First-principles data

- CaAl2Ge2 (P-3m1), Ga-on-Al substitution (GaAl), site fraction 1/12: PET-OMAD-S (machine-learned potential) energy of substitution 0.17 eV
- PdCrSb2 (P-3m1): SevenNet-0 (machine-learned potential) bulk modulus B 99 GPa
- NbBiCl (P3m1): DFT-PBEsol mean density of states in a window of roughly ±0.2 eV centred on E_F 0.562 states/eV per atom, avg. Fermi velocity v_F 4.304 10⁵ m/s
- beta-TaNO (P2_1/c): PBE0@PBE theoretical E_g^dir 4.170 eV [observed: smallest direct gap 2.67 eV (powder, optical)]
- B20 NiSi (P213), (001) surface, 8.9 Å film: DFT (r2SCAN) electron work function 4.80 eV [observed: NiSi (Pnma): work function 4.84 eV (approximate value)]
- Ti2AgCu (P4mm): EAM (force field) (remark: doubtful: it relaxed to a cell whose proportions differ from the given one's by over 8%) bulk modulus B 97 GPa
- Zn2PBr (P3m1), sheet, 3 layers: PBEsol+D3(BJ) conduction band minimum below the vacuum level 4.09 eV
- ScSbSeTe2, isolated sheet: RPBE (remark: doubtful) ionization potential (IP) 4.15 eV
- Pb2ClI3 (P3m1), neutral I vacancy (site 4 of 6), 36-atom cell: PBE+D3(BJ) mean outward relaxation of the nearest neighbours around the defect -0.275 Å, maximum host-atom displacement 0.289 Å
- ordered GaSe0.5S0.5 (P-6m2): DFT (LDA) theoretical widest gap in the density of states around E_F 0.886 eV, theoretical HOMO-LUMO gap 0.886 eV
- KNaLi2Te2 (Pmma), (110) surface, 9.3 Å film: hybrid DFT (HSE06) conduction band minimum below the vacuum level 1.98 eV
- wurtzite zinc telluride, (10-10)-oriented surface, 15.1 Å thick layer: RPBE+D3 conduction band minimum below the vacuum level 3.52 eV [observed: ZnTe (cubic, F-43m): electron affinity 3.53 eV (298 K)]
- Y2TaNbO8 (P2), neutral Y vacancy (site 1 of 2), 24-atom cell, from the pure elements: DFT-PBE (remark: doubtful: it includes the strain energy of another functional's geometry) formation energy 14.68 eV
- TaNbC2 (P-6m2): DFT-PBE mean density of states in a window of roughly ±0.2 eV centred on E_F 0.781 states/eV per atom, avg. Fermi velocity v_F 3.483 10⁵ m/s
- ordered W0.5Mo0.5N (P3m1), neutral B interstitial defect (B_i), 36-atom host supercell: PBE+rVV10L mean density of states in a window of roughly ±0.4 eV centred on E_F 0.571 states/eV per atom
- ThCr2Si2-type BaRh2As2 (I4/mmm): rev-vdW-DF2 theoretical bandgap 0.00 eV
- ordered Sc0.5In0.5N (P4/mmm): PET-MAD-S 1.6 (machine-learned potential) Debye characteristic temperature from elastic data 632.7 K
- ScAl5N6 (Cm), C-on-N substitution (CN) (site 5 of 6), site fraction 1/18: RPBE (remark: doubtful: it includes the strain energy of another functional's geometry) energy of substitution 4.26 eV
- Li2GeO3 (Cmc21), (100) surface, 4.8 Å film: PBE+D3(BJ) ionization potential (IP) 5.85 eV
- Cd3Hg2ZnTe6 (P3m1), In-on-Hg substitution (InHg) (site 2 of 2), with 25% indium: DFT-PBE a 4.657 Å, lattice parameter c 22.92 Å, average distance from the dopant site to its 4 nearest neighbors 2.953 Å, lattice volume change on a per-atom basis 1.521 %
- full-Heusler Co2FeAl, Ga-on-Fe substitution (GaFe), site fraction 1/8: DFT-PBE a 5.701 Å, average distance from the dopant site to its 8 nearest neighbors 2.494 Å, lattice volume change on a per-atom basis 0.186 %
- defect chalcopyrite cadmium aluminum sulfide (I-4): HSE06@PBE theoretical widest gap in the density of states around E_F 4.017 eV, theoretical HOMO-LUMO gap 4.017 eV [observed: band gap 3.82 eV (single crystal, 295 K, transmittance and reflectance)]
- diamond (carbon), (110)-oriented surface, H-terminated 7.5 Å slab: HSE06@PBE theoretical bandgap 2.95 eV [observed: bulk C (diamond, Fd-3m): band gap 5.6 eV]
- yellow thallium monoiodide, isolated sheet, N = 2 layers: HSE06@PBE conduction band minimum below the vacuum level 2.64 eV [observed: TlI (Cmcm): electron affinity 3 eV (p-type)]